SiZrO4 (No. 119) / DFT-LDA / computed band-gap energy: 3.28 eV; vs observed: SiZrO4 (I41/amd): band gap 7.1 eV (estimate from synchrotron-excited luminescence spectra)
AgCuTa2O6 (R32), +1% uniaxial strain along [0001] / optB86b-vdW / computed band-gap energy: 0.80 eV
B1 lead monotelluride, uniaxial strain ∥ [001]: +2.4%, transverse dimensions constant / DFT-LDA (remark: without LO-TO splitting) / ω_max(Γ): 46 cm^-1; vs observed: unstrained PbTe (rocksalt, Fm-3m): highest zone-centre phonon 31.46 cm⁻¹ (296 K, inelastic neutron scattering)
GeTe2 (germanium ditelluride) (No. 137) / PBE+D3(BJ) / computed band-gap energy: 0.00 eV; vs observed: GeTe2 (phase not stated): optical gap 0.84 eV (film, annealed at 60 °C, partly crystallised, Tauc plot)
S (elemental sulfur) (No. 221) / PBE+D3(BJ) / cell volume per atom: 16.5 Å³ per atom; vs observed: S (Fddd): volume 25.76 Å³/atom (298 K, diffraction)
PbSnS2 (No. 123) / MACE-MPA-0 (machine-learned potential) / minimum optical phonon frequency ω_min at the Γ point (imaginary modes negative): -102.8 cm^-1
ordered InP0.25As0.5Sb0.25 (No. 156) / optB88-vdW / cell volume per atom: 30.8 Å³ per atom
TiHf2Se6, nanosheet / GGA-PBEsol / WF: 5.28 eV
ordered Mg0.5Zn0.5GeO2 (No. 6), Pm ordering, 58% unlike pairs / MACE-MPA-0 (machine-learned potential) / energy difference ΔE with respect to the Pm arrangement having 50% dissimilar-atom pairs: -53.23 meV atom⁻¹
Cd3SeTe2 (No. 119) / GGA-PBEsol / ΔEf: -0.43 eV atom⁻¹
CuInO2 (copper indium oxide) (No. 99) / PBEsol+U / computed band-gap energy: 0.00 eV
CoCuLi4O4 (No. 10), biaxial ε∥ = -0.5%, (001) plane / MACE-MPA-0 (machine-learned potential) / elastic strain energy: 0.345 meV atom⁻¹ / avg. in-plane stress (+ = tension): -1.103 GPa